* CrS<sub>2</sub> in Fd-3m, +1.5% biaxial strain in the (001) plane: PBEsol volume 17.0 Å³ per atom
* CSi<sub>3</sub> in R3m: PW91 volume 14.9 Å³ per atom
* Li<sub>3</sub>Cd in Fm-3m: PBE+D4 volume 18.2 Å³ per atom
* HfO<sub>2</sub> in C2/m: PBE volume 14.7 Å³ per atom [experimental value: HfO2 (P21/c): volume 11.53 Å³/atom (diffraction)]
* Nb<sub>6</sub>CN<sub>5</sub> in P2/m: PET-OMat-S (machine-learned potential) volume 11.2 Å³ per atom
* Cd<sub>4</sub>SbB<sub>3</sub>O<sub>10</sub> in Cm: PBE+D3 volume 12.6 Å³ per atom
* CdCl2 in R-3m: rVV10 volume 25.3 Å³ per atom [experimental value: volume 24.94 Å³/atom (diffraction)]
* clinoenstatite-type MgGeO<sub>3</sub>, at 3 GPa: PBEsol+D3(BJ) volume 10.6 Å³ per atom [experimental value: MgGeO3 (C2/c) at ambient pressure: volume 10.88 Å³/atom (293 K, diffraction)]
* Ag<sub>2</sub>Li<sub>4</sub>BiSb in P4/nmm, -1% uniaxial strain along [100]: PBEsol volume 17.7 Å³ per atom
* Li in Im-3m: optB88-vdW volume 20.2 Å³ per atom [experimental value: volume 21.61 Å³/atom (293 K, diffraction)]
* NbSiC2 in P63mc: PBEsol volume 12.2 Å³ per atom
* CdGa<sub>2</sub>Se<sub>4</sub> in P1: PBEsol volume 25.1 Å³ per atom [experimental value: CdGa2Se4 (I-4): volume 25.28 Å³/atom (diffraction)]
* zinc-blende SiC, +1.2% uniaxial strain along [001]: LDA volume 10.2 Å³ per atom [experimental value: unstrained SiC (F-43m): volume 10.35 Å³/atom (diffraction)]
* MgCd<sub>3</sub>O<sub>4</sub> in Pm-3m: PET-OMat-S (machine-learned potential) volume 12.9 Å³ per atom
* TaWN2 in Pmm2, Pmm2 order with 17% unlike pairs: PBEsol volume 10.3 Å³ per atom
* PbNa4CTe in R3m, rhombohedral: PBE volume 33.0 Å³ per atom